We ran a test of r²SCAN+rVV10's magnetic order (no splitting calculated) on MgMn4Te5 in P63/mmc and found that its HSE06 mean altermagnetic band splitting is 0.000 eV.
When FeMoO4Br in P4/nmm is calculated with r²SCAN+U, the calculated direct band gap is 2.28 eV.
We ran DFT (r2SCAN) on CoPd2Be3 in P4/mmm and found that its magnetic moment per atom is 0.0 μB/atom.
Experiment gives AgFeO2 (delafossite, R-3m) a density of 6.39 g/cm³ (single crystal, Berman balance in toluene). When AgFeO2 in I-42d is calculated with r²SCAN+U, the mass per unit volume is 5.86 g/cm³ and the formation energy with respect to competing phases is 83 meV per atom.
We ran DFT (r2SCAN) on TiP2S6 in Fdd2 and found that its magnetic moment per atom is 0.0 μB/atom.
When YZn3N3 in P63/m is calculated with hybrid DFT (HSE06), the magnetic moment per atom is 0.0 μB/atom.
We ran DFT (r2SCAN) on CrB-type ScSi in Cmcm and found that its bulk modulus B_0 is 107 GPa.
We ran DFT (r2SCAN) on ZnCo2S4 in Pnma (remark: the crystal is unstable) and found that its energy liberated on incorporation of O2 is 4.32 eV per molecule.
Experimentally, LiHF2 (R-3m) has a formation enthalpy of -942.5 kJ/mol (298.15 K, National Bureau of Standards evaluation of thermochemical data). We ran hybrid DFT (HSE06) on LiHF2 in R-3m and found that its enthalpy of formation is -2.4 eV atom⁻¹.
We ran r²SCAN+rVV10 on Cd4MnSe5 in I-4 and found that its degree of spin polarisation of a current flowing in the best direction is 0.0 %, its maximum altermagnetic spin splitting is 0.00 eV and its mean altermagnetic spin-splitting energy ⟨ΔE⟩ is 0.000 eV.
When Li2MgS2 in P-4m2 is calculated with hybrid DFT (HSE06), the calculated direct band gap is 4.36 eV, the mass per unit volume is 1.87 g/cm³ and the formation energy with respect to competing phases is 70 meV per atom.
We ran DFT (r2SCAN) on C36 TaZn2 and found that its magnetic moment per atom is 0.0 μB/atom.
When Na2NiSe2 in Cmc21 is calculated with DFT (r2SCAN), the mass per unit volume is 4.11 g/cm³, the formation energy with respect to competing phases is 14 meV per atom and the cohesive energy is 3.25 eV atom⁻¹.
When LiCoFe4O8 in R3m is calculated with r²SCAN+U, the largest atomic magnetic moment is 3.94 μB, the μ_0M_s is 0.49 T and the energy of the lowest non-ferromagnetic order relative to the ferromagnetic state is -261 meV per magnetic atom.
We ran DFT (r2SCAN) on K3Be4As4 in P-6m2 and found that its magnetic moment per atom is 0.0 μB/atom.
When Ta4OsIr2Pd in P4/mmm is calculated with DFT (r2SCAN), the V/N is 16 Å^3/atom.
When LaTiOsO6 in P2/c is calculated with DFT (r2SCAN), the mass per unit volume is 6.52 g/cm³, the formation energy with respect to competing phases is -3 meV per atom and the cohesive energy is 6.40 eV atom⁻¹.
We ran r²SCAN+rVV10 on HgPdCl6 in R-3 and found that its enthalpy of formation is -0.6 eV atom⁻¹.
We ran DFT (r2SCAN) on LuRhB in I41md and found that its V/N is 15 Å^3/atom.
When MgHg (Pm-3m) is measured, the volume is 20.35 Å³/atom (diffraction). When MgHg in P63/mmc is calculated with DFT (r2SCAN), the V/N is 22 Å^3/atom.
When Ni6Fe3Si3O16 in C2 is calculated with DFT (r2SCAN), the calculated electronic band gap is 0.8 eV.
We ran DFT (r2SCAN) on KLu(SO4)2 in R-3 and found that its V/N is 14 Å^3/atom.
We ran r²SCAN+rVV10 on Cs4SbBr in P4/mmm and found that its magnetic moment per atom is 0.0 μB/atom.
Experimentally, CuBr (F-43m) has a volume of 23.03 Å³/atom (diffraction). When zincblende CuBr is calculated with DFT (r2SCAN), the V/N is 23 Å^3/atom.